GW (G0W0@LDA) gives rocksalt barium selenide (Fm-3m, no. 225) (at 1.5 GPa) a calculated E<sub>gap</sub> of 2.94 eV. When BaSe (NaCl structure, Fm-3m) at ambient pressure is measured, the band gap is 3.42 eV (2 K, indirect, X-Gamma).
GGA-PBE predicts that WMoCo6 (P-6m2) (+1% uniaxial strain along [11-20]) has a density of electronic states g(E) within roughly 0.2 eV on either side of the Fermi level of 0.709 states/eV per atom, a spin polarization around the Fermi energy of -17.37 %, a maximum local spin moment of 0.392 Bohr magnetons, an E<sub>strain</sub> of 1.246 meV per atom and an applied uniaxial stress (σ > 0 for tension) of 3.623 GPa.
GLLB-SC gives orthorhombic GeS (Pnma) (+2.4% biaxial strain in the (100) plane) a calculated E<sub>gap</sub> of 2.34 eV. In the lab, unstrained GeS (Pnma) shows a band gap of 1.59 eV (single crystal, room-temperature absorption).
GGA-PBEsol gives TaAl2 (Cmmm) a density of electronic states g(E) within roughly 0.2 eV on either side of the Fermi level of 0.460 states/eV per atom.
GW (G0W0@PBE) gives tetragonal PTO (P4mm, no. 99) a calculated minimum vertical band gap of 3.780 eV.
revPBE+D3(BJ) gives In<sub>6</sub>AlP<sub>7</sub> (R3m, no. 160) a V/N of 24.5 Å^3/atom.
GGA-PBEsol predicts that Ca<sub>2</sub>CuFeO<sub>4</sub> (P4/mmm, no. 123) (+1.2% equibiaxial strain in (001)) has a lattice parameter along the a axis of 3.866 Å, a c of 6.325 Å, a theoretical density of 4.629 g/cm^3, an average nearest-neighbor distance of 2.064 Å, a distance from calcium to the closest atom in its first coordination shell of 2.456 Å and a maximum first-shell Ca–neighbour separation r<sub>max</sub> of 2.540 Å.
r²SCAN predicts that rutile germania (P4<sub>2</sub>/mnm, no. 136) (under biaxial strain of +1% in the (001) plane, other dimensions fixed) has a calculated minimum vertical band gap of 2.131 eV. Measurements on unstrained GeO2 (rutile, P42/mnm) find a band gap of 4.68 eV (10 K, optical absorption).
SCAN gives ordered Hf<sub>0.25</sub>Zr<sub>0.75</sub>O<sub>2</sub> (R-3m, no. 166) a calculated E<sub>gap</sub> of 3.86 eV.
GGA-PBE gives L10 NiFe (P4/mmm, no. 123) (-1.6% axial strain in the [001] direction) a total magnetic moment per atom of 1.64 μB/atom. Experimentally, unstrained Fe0.5Ni0.5 (alloy, Fm-3m) has a saturation moment per atom of 1.56 μB (single crystal, 300 K, disordered, volume magnetization).
r²SCAN gives bcc molybdenum a density of electronic states g(E) within roughly 0.2 eV on either side of the Fermi level of 0.564 states/eV per atom, an average v<sub>F</sub> of 8.389 10⁵ m/s, an arithmetic mean of the Voigt and Reuss shear moduli of 128.3 GPa, a polycrystalline Young's modulus (Hill) of 332.9 GPa, an elastic stiffness c11 of 496.9 GPa and an elastic stiffness c12 of 163.4 GPa. Measurements on it find a shear modulus of 122.9 GPa, a Young's modulus of 317 GPa (bcc, 294 K), a C11 of 460 GPa (bcc) and a C12 of 173 GPa (bcc).
PET-MAD-S 1.6+D3(BJ) (machine-learned potential) predicts that ordered GaTe<sub>0.5</sub>Se<sub>0.5</sub> (P-6m2, no. 187) has a lowest optical-branch frequency at the BZ center (negative for an imaginary mode) of 16.71 cm⁻¹.
HSEsol predicts that a sheet of HfSe2 has a calculated minimum vertical band gap of 2.236 eV.
PET-MAD-S 1.6 (machine-learned potential) predicts that ZrIr<sub>3</sub>Si<sub>3</sub>Ge (Pm, no. 6) has a formation energy of -0.62 eV per atom.
GGA-PBE gives ordered AlP<sub>0.5</sub>As<sub>0.5</sub> (R3m, no. 160) a formation energy of -0.55 eV per atom.
GGA-PBEsol gives Hf<sub>4</sub>PtSi<sub>3</sub> (Pm, no. 6) a density of electronic states g(E) within roughly 0.2 eV on either side of the Fermi level of 0.581 states/eV per atom.
GGA-PBE gives Ni<sub>3</sub>Sn<sub>2</sub>Sb<sub>2</sub> (C2/m, no. 12) (+1% axial strain in the [001] direction) a V/N of 18.7 Å^3/atom.
r2SCAN+D3(BJ) gives wurtzite AlSb (P63mc) (+2.4% biaxial strain in the (0001) plane) a calculated E<sub>gap</sub> of 0.90 eV. Experimentally, unstrained AlSb (F-43m) has a band gap of 1.63 eV (300 K, bulk).
PBE+D3(BJ) predicts that AlB<sub>5</sub>N<sub>4</sub>P<sub>2</sub> (P3m1, no. 156) has a lattice parameter along the a axis of 2.682 Å, a c of 21.00 Å, a theoretical density of 2.525 g/cm^3 and an average nearest-neighbor distance of 1.654 Å.
GGA-PBEsol gives In2AlN2As (Pm) (+0.8% biaxial strain in the (010) plane) a maximum first-shell N–neighbour separation r<sub>max</sub> of 2.465 Å and a perpendicular strain ε<sub>⊥</sub> along the (010) normal of -0.729 %.
PET-OMat-S (machine-learned potential) predicts that Co<sub>4</sub>PtNi<sub>2</sub>Al (R-3m, no. 166) has an elastic stiffness c11 of 309.7 GPa, an elastic stiffness c12 of 156.6 GPa, an elastic stiffness c13 of 94.37 GPa, an elastic stiffness c33 of 351.3 GPa and an elastic stiffness c44 of 38.65 GPa.
r²SCAN predicts that a nanosheet of ordered WSe<sub>0.5</sub>Te<sub>1.5</sub> (uniaxial ΔL/L<sub>0</sub> = +3% along the in-plane direction orthogonal to a shortest lattice vector) has a lowest optical-branch frequency at the BZ center (negative for an imaginary mode) of 73.12 cm⁻¹.
GGA-PBEsol predicts that Mn3Fe4Co (C2/m) (-1% uniaxial strain along [100]) has a density of electronic states g(E) within roughly 0.2 eV on either side of the Fermi level of 0.983 states/eV per atom, a spin polarization around the Fermi energy of 46.94 %, a maximum local spin moment of 2.373 Bohr magnetons, an E<sub>strain</sub> of 1.058 meV per atom and an applied uniaxial stress (σ > 0 for tension) of -3.069 GPa.
rVV10 predicts that NiCu2Al (F-43m) (at 1.5 GPa) has a lowest optical-branch frequency at the BZ center (negative for an imaginary mode) of 172.4 cm⁻¹.
GGA-PBEsol gives TiCrCo<sub>2</sub>Sb<sub>2</sub> (R3m, no. 160) (+1.5% strain along the [11-20] axis, no transverse cell relaxation) a total magnetic moment per atom of 0.33 μB/atom.
optB88-vdW predicts that Ca<sub>3</sub>GaN<sub>3</sub> (P4/mmm, no. 123) (remark: doubtful: it includes the strain energy of another functional's geometry) has a formation energy of -0.96 eV per atom.
GGA-PBEsol predicts that GOS (Gd<sub>2</sub>O<sub>2</sub>S) (P-3m1, no. 164) (in the Lu<sub>2</sub>O<sub>2</sub>S lattice) has a calculated E<sub>gap</sub> of 2.05 eV. In the lab, unstrained Gd2O2S (P-3m1) shows an optical gap of 4.6 eV (roughly, at an unstated temperature).
rigid-ion Morse (force field) gives strontium stannate (SrSnO<sub>3</sub>) (Imma, no. 74) (+1.5% equibiaxial strain in (001)) an E<sub>strain</sub> of 5.247 meV per atom and a mean biaxial stress (tension positive) of 4.100 GPa.
r2SCAN+rVV10 predicts that TiPtTe4 (P2/m) (remark: doubtful: it includes the strain energy of another functional's geometry) has a formation energy of -0.52 eV per atom.
GGA-PBE predicts that Co2Si-type dinickel germanide (-0.5% equibiaxial strain in (100)) has a lattice parameter along the a axis of 5.192 Å, a cell parameter along the b axis of 3.817 Å, a c of 7.251 Å, a theoretical density of 8.783 g/cm^3, an average nearest-neighbor distance of 2.387 Å and a distance from nickel to the closest atom in its first coordination shell of 2.368 Å.
r²SCAN gives wurtzite-stannite MgCu<sub>2</sub>SiSe<sub>4</sub> (-3% axial strain in the [100] direction) a V/N of 21.7 Å^3/atom. Measurements on unstrained MgCu2SiSe4 (Pmn21) find a volume of 21.98 Å³/atom (293 K, diffraction).
GGA-PBEsol predicts that lithium niobate (LiNbO<sub>3</sub>) (R-3, no. 148) (in the LiAsO<sub>3</sub> lattice) (remark: doubtful) has a calculated E<sub>gap</sub> of 3.67 eV. When LiNbO3 (R3c) is measured, the optical gap is 3.9 eV (single crystal, 298 K, approximate, absorption edge near 320 nm, undoped, unreduced).